When Ga3B2N5 in I-4m2, no. 119 is calculated with PBEsol, the volume is 9 Å³/atom.

We ran PBE on potassium (K) in Im-3m, no. 229 and found that its density of states within about 0.2 eV of the Fermi level is 0.761 states/eV per atom, its mean Fermi velocity is 8.107 10⁵ m/s, its shear modulus (Hill average) is 1.16 GPa, its Young's modulus (Hill average) is 3.16 GPa, its elastic constant C11 is 4.09 GPa and its elastic constant C12 is 3.47 GPa. In the lab, K (Im-3m) shows a shear modulus of 1.3 GPa (bcc), a Young's modulus of 3.4 GPa, a C11 of 3.7 GPa (300 K) and a C12 of 3.14 GPa (bcc, single crystal, 298 K).

We ran EAM (force field) on FeCo2Pt4 in R-3m, no. 166 and found that its lowest optical phonon at the zone centre (negative if imaginary) is 38.47 cm⁻¹.

We ran PBE+D3 on LiC in Immm, no. 71 ((001) plane strained biaxially by -1.2%) and found that its volume is 11 Å³/atom. When unstrained LiC (Immm) is measured, the volume is 11.99 Å³/atom (diffraction).

When manganese telluride (MnTe) in Cmcm, no. 63 (-2.4% uniaxial strain parallel to [010]) is calculated with PBEsol, the longest distance from Te to its first shell of neighbours is 2.795 Å and the mean transverse strain is 1.231 %.

We ran CHGNet 0.3.0 (machine-learned potential) on SnSiO4 in Cmmm (+1.8% shear strain between [100] and [001]) (remark: without LO-TO splitting) and found that its highest zone-center phonon is 801 cm-1.

When Sn4S7Se in R3m, no. 160 is calculated with HSE06@PBE, the theoretical band gap is 1.6 eV.

When wurtzite silicon carbide ((0001) plane strained biaxially by +1.5%) is calculated with PET-OMat-S (machine-learned potential) (remark: without LO-TO splitting), the highest zone-center phonon is 792 cm-1. When unstrained SiC (3-layer polytype, F-43m) is measured, the highest zone-centre phonon is 795 cm⁻¹ (Raman).